Simulation summary

hybrid DFT (HSE06) gives PdPtSi2 [P4mm] (-0.5% [100] uniaxial strain) a calculated energy band gap of 0.00 eV. hybrid DFT (HSE06) gives V2WCr2 [R-3m] a calculated energy band gap of 0.00 eV. revM06 gives Ge2ZrF8 [C2/m] (+1% uniaxial strain along [010]) a calculated energy band gap of 7.60 eV. hybrid DFT (HSE06) predicts that Al3Ga4N4P3 [Imm2] (+4.5% [010] uniaxial strain) has a calculated energy band gap of 0.77 eV. TPSS gives Fe2ZnSi [P4/mmm] (+1.5% uniaxial strain along [001]) a calculated energy band gap of 0.00 eV. HSE06+D3(BJ) gives C10Br22 [P-1] (-1.6% biaxial strain in the (100) plane) a calculated energy band gap of 0.00 eV. hybrid DFT (HSE06) gives HgAlBSnO6 [R3] a calculated energy band gap of 2.92 eV. DFT (LDA) predicts that HgCdSTe [R3m] (+1% (0001) biaxial strain) has a calculated energy band gap of 0.00 eV. HSE12 predicts that In4Al2N5Sb [P3m1] has a calculated energy band gap of 0.00 eV. DFT (LDA) gives RbAuS2 [Cmcm] a calculated energy band gap of 0.88 eV. hybrid DFT (HSE06) predicts that Ti3SiGe [Cmcm] has a calculated energy band gap of 0.00 eV. DD-r2SCANH gives GaSF [P3m1] a calculated energy band gap of 5.69 eV. optB88-vdW gives SiH4 [I-43m] (at 1 GPa) a calculated energy band gap of 6.23 eV. DFT (LDA) gives Mg4Pd3In [P4/mmm] a calculated energy band gap of 0.00 eV. HISS gives Ca2NiN2 [C2/m] (-1% [010] uniaxial strain) (remark: doubtful) a calculated energy band gap of 0.88 eV. QSGW predicts that Cd2AlBiO6 [R3] (on the lattice of Cd2GaBiO6) has a calculated energy band gap of 2.41 eV. GW (G0W0 from r2SCAN) predicts that C2Cl16Si6 [P-1] (at a pressure of 4.5 GPa) has a calculated energy band gap of 6.97 eV. DFT-PBEsol gives PbSn2ZnTe4 [P2/m] a calculated energy band gap of 0.00 eV. As measured, BiInS3 (Pnma) has a band gap of 1.3 eV (film, 500 nm, optical absorption). HISS+SOC predicts that BiInS3 [R3m] (at the lattice parameters of BiInSe3) has a calculated energy band gap of 1.57 eV. MN15-L predicts that 2H-CuAlO2 [P6_3/mmc] has a calculated energy band gap of 2.23 eV. DFT-PBEsol predicts that CaLa2Zn6 [P6/mmm] (+1.5% [0001] uniaxial strain) has a calculated energy band gap of 0.00 eV. DFT-PBEsol gives ScAl2CNO [R-3m] a calculated energy band gap of 0.20 eV. evGW0@r2SCAN predicts that K2In2IBr5 [P1] has a calculated energy band gap of 2.37 eV. N12 predicts that Ag3CuBr8 [R-3m] has a calculated energy band gap of 0.00 eV.